Compound, Symmetry, Method, Mean atomic volume [A^3/atom], measured
BCl3, P63/m, r2SCAN+rVV10, 25, volume 26.21 Å³/atom (diffraction)
SrAs2, I4/mmm, r2SCAN+rVV10, 26, -
NbBr2F2, Cmmm, rev-vdW-DF2, 22, -
ordered Ga0.75Al0.25Se, P3m1, vdW-DF-cx, 25, -
Ca2CuZn2P3, P6_3/mmc, r2SCAN+rVV10, 19, volume 19.04 Å³/atom (diffraction)
Cd7Te6Br2, P-4m2, r2SCAN+rVV10, 34, -
Na2TlAgF6, R3, HSE06, 15, -
Rb2PbSb4Te8, P2/m, r2SCAN+rVV10, 36, -
Ca3Rh3SiAs2, P-62m, r2SCAN, 18, -
TlCuHfTe3, Cmcm, r2SCAN+rVV10, 28, -
KMn4As3, R-3m, r2SCAN+rVV10, 22, -
CrF2, P2_1/c, r2SCAN+U, 13, volume 12.96 Å³/atom (diffraction)
GeCl2, P-3m1, r2SCAN+rVV10, 25, -
MoGaB, Cmcm, r2SCAN, 12, -
Ba6Pb2Bi, I4mm, r2SCAN, 48, -
TeI, P-3m1, vdW-DF-cx, 38, TeI (P-1): volume 38.50 Å³/atom (diffraction)
ordered Hf0.5Ti1.5Sn, P-6m2, r2SCAN, 19, -
CsTlTe3, Imm2, r2SCAN+rVV10, 39, -
K8Li6Be6SiF30, P3, r2SCAN+rVV10, 15, -
ScNi4In, F-43m, r2SCAN, 13, -
PdSiSe3, C2/m, rev-vdW-DF2, 24, -
Ca3C3S, Aem2, BEEF-vdW, 17, -
SbF3, Ama2, r2SCAN, 16, volume 16.76 Å³/atom (diffraction)
Ba2HfSi2O8, P4bm, r2SCAN, 15, -